DFT results

KF (Pm-3m), O substituting for F, 1 in 16 by DFT (r2SCAN) => lattice parameter a 3.186 Å, mean dopant–neighbour distance over the 8 closest atoms 2.783 Å, per-atom volume change ΔV/V0 0.735 %
Ga2NP (P1, #1) by hybrid DFT (HSE06) => lattice parameter a 3.519 Å, b lattice parameter 6.062 Å, c lattice constant 6.119 Å, theoretical density 4.988 g cm⁻³, average nearest-neighbor distance 2.060 Å, mean nearest-neighbour (NN) separation for gallium 1.992 Å
Sc2IrPd3Si4 (C222), In substituting for Pd (4-fold site), 1 in 9 by DFT (r2SCAN) => lattice parameter a 5.532 Å, b lattice parameter 5.536 Å, c lattice constant 10.56 Å, mean dopant–neighbour distance over the 4 closest atoms 2.581 Å, per-atom volume change ΔV/V0 1.571 %
LaYbO3 (Pnma, #62) by DFT (r2SCAN) => lattice parameter a 6.001 Å, b lattice parameter 8.483 Å, c lattice constant 5.810 Å, theoretical density 8.083 g cm⁻³, average nearest-neighbor distance 2.245 Å, minimum distance between any two atoms 2.199 Å; vs experiment: a = 6.033, b = 8.432, c = 5.843 Å (powder, diffraction, on the paper's own axes)
V5Cr4 (I4/mmm) by DFT (r2SCAN) => lattice parameter a 8.745 Å, c lattice constant 2.893 Å, theoretical density 6.945 g cm⁻³, average nearest-neighbor distance 2.483 Å, minimum distance between any two atoms 2.474 Å
alpha-FeSi2, Bi at the Si position, substituted fraction x = 1/16 by DFT (r2SCAN) => lattice parameter a 2.753 Å, c lattice constant 5.153 Å, mean dopant–neighbour distance over the 5 closest atoms 2.590 Å, per-atom volume change ΔV/V0 6.406 %
In3SnBi (P-1) by DFT (r2SCAN) => lattice parameter a 4.865 Å, b lattice parameter 5.012 Å, c lattice constant 12.06 Å
Au3In4Bi3 (P3m1, #156) by DFT (r2SCAN) => lattice parameter a 4.502 Å, c lattice constant 15.41 Å
MoTe2 (P-6m2) by r2SCAN+rVV10 => lattice parameter a 3.540 Å, c lattice constant 22.02 Å, theoretical density 7.319 g cm⁻³, average nearest-neighbor distance 2.720 Å, average interlayer spacing 7.340 Å; vs experiment: MoTe2 (P63/mmc): density 7.7 g/cm³
stannite Cu2HgGeS4 (I-42m), B substituting for Ge, 1 in 4 by DFT (r2SCAN) => lattice parameter a 5.441 Å, c lattice constant 10.38 Å, mean dopant–neighbour distance over the 4 closest atoms 1.962 Å, per-atom volume change ΔV/V0 -3.404 %
LaPd4Sn2 (P42/mnm, #136) by DFT (PBEsol) => lattice parameter a 8.001 Å, c lattice constant 4.227 Å, theoretical density 9.844 g cm⁻³, average nearest-neighbor distance 2.737 Å, minimum distance between any two atoms 2.662 Å
Y2CoNiO6 (R-3, #148) by hybrid DFT (HSE06) => lattice parameter a 5.395 Å, c lattice constant 12.53 Å